DFT results

| crystal | space group | case | theory | mean atomic volume [Å³/atom] | experimental value |
|---|---|---|---|---|---|
| AlAs4Ga2In | R3m | - | PET-MAD-S 1.6 (machine-learned potential) | 24.2 | - |
| CdMgTe4Zn2 | Cm | - | PBE | 32.3 | - |
| 8H-SiC | P63mc | -0.5% uniaxial strain along [1-100] | GFN1-xTB (tight binding) | 11.3 | unstrained SiC (8-layer polytype, P63mc): volume 10.34 Å³/atom (diffraction) |
| hexagonal diamond Si | - | - | LAK | 20.4 | Si (Fd-3m): volume 20.02 Å³/atom (diffraction) |